Within AMSET (r2SCAN's bands fitted to HSE06's, with spin-orbit coupling), Cu2HgSiTe4 (space group No. 82) (temperature: 600, bands: hse06, carriers: electrons, doping: 19) is found to have a share of polar phonons in the pure crystal's scattering of electrons at 600 K of 87 %, a rate at which polar phonons scatter electrons in the pure crystal at 600 K of 44.1 per ps and a Seebeck coefficient with 10¹⁹ electrons per cm³ at 600 K by AMSET of -265 μV/K.
calcium hafnium oxide (space group No. 63) was studied in r2SCAN meta-GGA, where its energy of formation equals -3.6 eV per atom. As measured, CaHfO3 (Pnma) has a formation enthalpy of -433 kcal/mol (298 K).
Ge3As2P (space group No. 12) was studied in rev-vdW-DF2, where its volume equals 23 Å³ per atom.
Cu11Zn3GeS15 (space group No. 8) was studied in r2SCAN meta-GGA, where its width of the clear window above the lowest plasmon equals 0.25 eV, its width of the hyperbolic range of photon energy equals 0.00 eV, its chroma C* equals 45, its lightness L* equals 39, its redness a* equals 45 and its yellowness b* equals -4.
TlPb3Cu2GaGeO8 (space group No. 2) (temperature: 300) was studied in Boltzmann equation in PET-MAD, on a structure that the potential relaxed and DFT didn't, where its share of the lattice thermal conductivity that is tunnelling between modes at 300 K by the Boltzmann equation in a learned potential equals 45.90 %, its share of the heat-carrying phonons' scattering that is by four-phonon collisions at 300 K by the Boltzmann equation in a learned potential equals 18.2 %, its free path beyond which half of the heat is carried at 300 K by the Boltzmann equation in a learned potential equals 6.4 nm, its lattice thermal conductivity along a at 300 K by the Boltzmann equation in a learned potential equals 0.51 W/(m K), its lattice thermal conductivity along b at 300 K by the Boltzmann equation in a learned potential equals 0.51 W/(m K) and its lattice thermal conductivity along c at 300 K by the Boltzmann equation in a learned potential equals 0.39 W/(m K).
Mg2Sb2Te5 (space group P-3m1) was studied in r2SCAN+rVV10, where its computed least direct gap equals 0.78 eV.
MgAl2Se4 (space group No. 166) was studied in HSE06+D3, where its computed least direct gap equals 2.26 eV, its density equals 4.08 g/cm³ and its energy above competing phases equals 43 meV/atom.
NaCa2Ta2NbN6 (space group No. 12) was studied in r2SCAN meta-GGA, where its volume equals 12 Å³ per atom.
CsAg3S2 (space group No. 164) was studied in r2SCAN meta-GGA, where its shear modulus equals 7 GPa and its Young's modulus equals 18 GPa.
Mg2TiO3 (space group No. 194) was studied in r2SCAN meta-GGA, where its bulk modulus equals 195 GPa.
Mn6Fe7 (space group R-3m) was studied in r2SCAN meta-GGA, where its density equals 7.17 g/cm³, its energy above competing phases equals 35 meV/atom, its cohesive energy equals 3.97 eV/atom and its states at Fermi level equals 0.52 per eV per atom.
Sr3Fe2O5Cl2 (space group No. 139) was studied in r2SCAN+U, where its volume equals 16 Å³ per atom. When it is measured, the volume is 15.31 Å³/atom (diffraction).
Within r2SCAN+rVV10, (OF2)(CF4) (space group No. 8) is found to have a density of 2.29 g/cm³, an energy above competing phases of 35 meV/atom and a cohesive energy of 3.26 eV/atom.
Within r2SCAN meta-GGA, NH4WO3 (space group P-4m2) is found to have a least plasma energy over polarisations of 5.08 eV, a ratio of the second-greatest to the greatest of the three principal plasma energies of 0.95, a share of sunlight that a flat surface absorbs of 30 %, a transmittance of daylight through a film 10 nm thick of 96 %, a plasmonic quality −ε1/ε2 at 633 nm of 6.56 and a reflectance at 633 nm of 87 %.
Ni2GeO4 (space group Fd-3m) (temperature: 300) was studied in r2SCAN+U+rVV10 (remark: without scattering by spins), where its lattice thermal conductivity in its best direction at 300 K by the Boltzmann equation in r2SCAN+U equals 38.58 W/(m K), its mean lattice thermal conductivity with one isotope of each element at 300 K by the Boltzmann equation in r2SCAN+U equals 40.03 W/(m K), its lattice thermal conductivity along a at 300 K by the Boltzmann equation in r2SCAN+U equals 38.58 W/(m K), its lattice thermal conductivity along b at 300 K by the Boltzmann equation in r2SCAN+U equals 38.58 W/(m K) and its lattice thermal conductivity along c at 300 K by the Boltzmann equation in r2SCAN+U equals 38.58 W/(m K).
lutetium trichloride (space group No. 167) was studied in r2SCAN meta-GGA, where its energy of formation equals -2.5 eV per atom. In the lab, LuCl3 (C2/m) shows a formation enthalpy of -227.8 kcal/mol, or -2.47 eV/atom (298 K, solution calorimetry).